Computed values

| Compound | Symmetry | Case | Functional | Remark | E_f [eV per atom] | experimental value |
|---|---|---|---|---|---|---|
| tetragonal LaRhGeO | P4/nmm | - | r2SCAN | - | -2.11 | - |
| monoclinic Ge₅Si₂C₉ | Pm | - | BEEF-vdW | doubtful: it includes the strain energy of another functional's geometry | 0.76 | - |
| Pd2AuCu2 | C2/m | - | PBEsol | - | -0.10 | - |
| tetragonal Ni₁₂Sn₃Bi | P4/mmm | - | PBEsol | - | -0.14 | - |
| rhombohedral Li₂IrCl₆ | R3̄ | two-dimensional crystal, 1 layer | vdW-DF | doubtful: it includes the strain energy of another functional's geometry | -1.21 | - |
| rhombohedral Hf₄Zr₃Ti₃CuRh | R3m | - | WC | doubtful: it includes the strain energy of another functional's geometry | -0.09 | - |
| NbPtCu3Ni | R3m | - | r2SCAN | - | -0.24 | - |
| hexagonal KSrSb | P6₃/mmc | - | r2SCAN | - | -0.98 | - |
| triclinic Cu₂Co₂Cl₆IBr | P1 | - | PBEsol | - | -0.52 | - |
| monoclinic Pb₈Se₃Te₅ | P2/m | - | vdW-DF3-opt1 | doubtful: it includes the strain energy of another functional's geometry | -0.44 | - |
| monoclinic Mg₂Ge₂Sb₃As | C2 | - | r2SCAN | - | -0.18 | - |
| Co2Ni3Al3 | Amm2 | - | r2SCAN | doubtful: it includes the strain energy of another functional's geometry | -0.46 | - |
| PdRuF6 | R-3 | - | r2SCAN | - | -1.77 | - |
| hexagonal Zr₆VSb₂ | P6̄2m | - | MACE-MPA-0 (machine-learned potential) | - | -0.45 | - |
| hexagonal PdTe | - | - | r2SCAN | - | -0.35 | formation enthalpy = -39 kJ/mol (298 K) |
| V3C2 | Cmcm | - | HSE06 | doubtful: it includes the strain energy of another functional's geometry | -0.67 | - |
| monoclinic B₄P₂AsSb | Cm | - | PET-MAD-S 1.6 (machine-learned potential) | - | -0.12 | - |
| titanite-type CaAlSiO₄F | - | - | r2SCAN | - | -3.44 | formation enthalpy = -2733 kJ/mol (298.15 K, thermodynamic retrieval using the calorimetric entropy) |
| Ti3VMo4Pd4 | I4mm | - | r2SCAN | - | -0.37 | - |
| orthorhombic MgYCo₂Cu₂ | Imm2 | - | SevenNet-l3i5 (machine-learned potential) | - | -0.18 | - |
| NdSbTe | P4/nmm | - | PBEsol | - | -1.19 | - |
| hexagonal UCuGe | P6̄m2 | - | PBEsol | - | -0.01 | - |
| Hf3Co4Ge2Si2 | Immm | - | r²SCAN+rVV10 | doubtful: it includes the strain energy of another functional's geometry | -0.70 | - |
| tetragonal Ag₃Cu | P4/mmm | - | WC | - | 0.06 | - |